We ran r²SCAN on tetragonal Ag₅MgSr (I4̄m2) (-1.5% uniaxial strain along [001]) (remark: without LO-TO splitting) and found that its highest zone-center phonon frequency is 270 cm⁻¹.
When tetragonal Mg₃BN₃ (P4/mmm) (+2.4% uniaxial strain along [001], other dimensions held) is calculated with r²SCAN, the energy relative to the unstrained cell is 5.205 meV/atom and the uniaxial stress, positive in tension is 6.386 GPa.
We ran PET-MAD-S 1.6 (machine-learned potential) on Pb3CdSe4 (R-3m) and found that its formation energy is -0.67 eV per atom.
When antifluorite Li2Te (Fm-3m) (-0.5% biaxial strain in the (001) plane) is calculated with r2SCAN+D3(BJ), the static dielectric constant is 7.7.
When trigonal BiTa₂K₃O₉ (P3̄m1) is calculated with DSH+SOC, the computed band gap is 4.07 eV.
In experiments on unstrained ScPO4 (I41/amd), the optical gap is 7.0 eV (single crystal, excitonic). When orthorhombic ScPO₄ (Cmmm) (on the lattice of ScSbO4) is calculated with HSE, the computed band gap is 1.79 eV.
When W4Se3STe4 (Cm) is calculated with DFT-LDA (remark: doubtful: it includes the strain energy of another functional's geometry), the energy of mixing from WSeTe and WSTe in the Pm structure is 1.870 meV/atom.
When orthorhombic ordered Sc₀.₇₅In₀.₂₅N (Pmmm) (+2.4% biaxial strain in the (010) plane, other dimensions held) is calculated with PET-OMat-S+D3(BJ) (machine-learned potential), the lowest optical phonon at the zone centre (negative if imaginary) is 113.0 cm⁻¹.
We ran PET-OMat-S (machine-learned potential) on hexagonal CdKSb (P6₃/mmc) (remark: without LO-TO splitting) and found that its highest zone-center phonon frequency is 157 cm⁻¹.
When cubic CdBe₃Te₄ (P4̄3m) is calculated with GGA-PBEsol, the volume is 24.9 Å³ per atom.
We ran PET-OMAD-S (machine-learned potential) on CdHgZn2S4 (P-42m) (+1.8% shear strain between [110] and [001]) and found that its energy relative to the unstrained cell is 0.769 meV/atom and its shear stress is 0.616 GPa.
We ran GGA-PBEsol on trigonal Mg₅CaP₄ (P3̄m1) (+2.4% biaxial strain in the (0001) plane) and found that its static dielectric constant is 19.8.
When triclinic AgTiF₆ (P1̄) (+1.5% biaxial strain in the (001) plane, other dimensions held) is calculated with BLYP, the computed band gap is 0.22 eV.
We ran PET-OMAD-S (machine-learned potential) on monoclinic AlIn₂PAs₂ (Cm) and found that its formation energy is -0.29 eV per atom.
We ran GGA-PBEsol on tetragonal Al₃PtPd₂ (P4/mmm) and found that its volume is 14.2 Å³ per atom.
When Y2ZnSi2 (Immm) is calculated with vdW-DF3-opt1, the formation energy is -0.68 eV per atom.